compound; space group; theory; result; measured
monoclinic SrCo3(P2O7)2; P21/c; r²SCAN+U; "Neel temperature 11 K; mean field temperature 15 K; Curie Weiss temperature -2.7 K; magnon bandwidth 3.9 meV; fastest magnon speed 0.98 km/s; slowest magnon speed 0.57 km/s"; -
monoclinic PbCdSn2Br8; P2/m; r²SCAN+rVV10; volume 33.3 Å³ per atom; -
monoclinic Rb2WO4; C2/m; r²SCAN shifted to the HSE06 gap; "refractive index at long wavelengths 1.70; electronic permittivity 2.88; refractive index at 589 nm 1.72; birefringence at long wavelengths 0.014; birefringence at 589 nm 0.014; Abbe number 44"; -
orthorhombic Ca2LaIr; Cmcm; r²SCAN+rVV10; "absorption of a small sphere in water (400 to 700 nm) 23 μm²/μm³; absorption of a small sphere in water (700 to 1350 nm) 7.2 μm²/μm³"; -
orthorhombic BaGd2CoO5; Immm; HSE06; calculated least direct gap 3.15 eV; -
rhombohedral Sc8As3PSe3; R-3m; r2SCAN; "colour CIELAB (L*) 58; colour CIELAB (a*) -2; colour CIELAB (b*) -12; colour CIELAB (C*) 12"; -
green phase BaY2CuO5; -; r²SCAN+U; energy of formation -3.07 eV per atom; formation enthalpy = -2656 kJ/mol, or -3.059 eV/atom (orthorhombic Pnma, 298 K, dissolution calorimetry)
monoclinic MnV2O4; P21/c; r²SCAN+U; "largest spin moment within a sphere 4.28 μB; best other order less best altermagnet -29 meV per magnetic atom"; MnV2O4 (Fd-3m): ordered moment = 4.2 μB (for Mn, roughly, at 5 K, by neutron diffraction, on a powder)